ordered Ga0.5Al0.5As (110) surface (Pmn2_1), 7.2 Å thick film / HSE06@PBE / calculated band gap: 1.06 eV
BaSrTi2O6 (Fm-3m) / PBE0 / calculated band gap: 4.00 eV [expt.: Ba0.5Sr0.5TiO3 (alloy, Pm-3m): optical gap = 3.96 eV (film)]
SnSi2Ge3 (Cm), (010) surface, 6.1 Å film, hydrogen-capped / HSE / calculated band gap: 2.13 eV
MgCdZnTe3 (11-20) surface (P3m1), 4.5 Å thick film / PBE0@PBE / calculated band gap: 3.76 eV
zinc-blende GaN (F-43m), (110) surface, 11.3 Å film / WC / calculated band gap: 1.36 eV [expt.: bulk GaN (zincblende, F-43m): band gap = 3.3 eV (0 K, direct)]
SnGeCSi2 (Cm) / DFT-LDA / calculated band gap: 0.00 eV
Nb3C2 (P4/mbm) / SCAN / calculated band gap: 0.00 eV
ordered Ge0.25Si0.75 (11-20) surface (P3m1), 11.7-Å-thick slab passivated with hydrogen / GGA-PBEsol / calculated band gap: 1.05 eV
ordered AlAs0.8Sb0.2 (11-20) surface (R3m), 8.2 Å thick film / HSE / calculated band gap: 1.53 eV
orthorhombic MgSiN2 (100) surface (Pna2_1), 5.3 Å thick film / PBE+D3 / calculated band gap: 2.50 eV [expt.: bulk MgSiN2 (Pna21): band gap = 5.6 eV (X-ray emission and absorption)]
rhombohedral GeSe / HSE06@PBE / calculated band gap: 0.58 eV [expt.: GeSe (Pnma): band gap = 1.2 eV (optical)]
SrCaMo2O8 (I-4) / r²SCAN / calculated band gap: 3.92 eV
rutile SnO2 (P42/mnm), (001) surface, 8.0 Å film / HSE06@PBE / calculated band gap: 2.18 eV [expt.: bulk SnO2 (rutile, P42/mnm): band gap = 3.6 eV (direct, low temperature)]
Sn2PbO4 (P4_2/mbc) / GGA-PBEsol / calculated band gap: 0.25 eV
Al2O3 (R3m) / HSE / calculated band gap: 5.95 eV [expt.: Al2O3 (phase not stated): band gap = 8.8 eV (direct)]
Na2SnO3 (C2/c) / PW91 / calculated band gap: 2.77 eV [expt.: band gap = 4.2 eV (powder, diffuse reflectance at room temperature)]
antifluorite Li2S (Fm-3m) / HSE06+D3(BJ)-ATM / calculated band gap: 4.34 eV
ZnRh2O4 (Fd-3m) / HSE (remark: doubtful: the step to a band edge, which was taken from another method's bands, may not hold here) / calculated band gap: 2.91 eV [expt.: band gap = 2.1 eV (normal spinel, approximate value, ligand-field gap)]
pretulite (ScPO4) / r²SCAN / calculated band gap: 5.20 eV [expt.: band gap = 7.2 eV]
Ru3Sb (111) surface (Pm-3m), 6.8 Å thick film / GGA-PBEsol / calculated band gap: 0.00 eV
Li2TaNbO6 (R3) / GGA-PBE / calculated band gap: 3.53 eV
Ge2SiC3 (010) surface (Cm), 6.4 Å thick film / DFT-LDA / calculated band gap: 0.28 eV
ordered PbS0.6Se0.4 (010) surface (Immm), 12.2 Å thick film / r²SCAN / calculated band gap: 1.56 eV
Cd3SeTe2 (Imm2), (010) surface, 6.7 Å film / r²SCAN / calculated band gap: 1.88 eV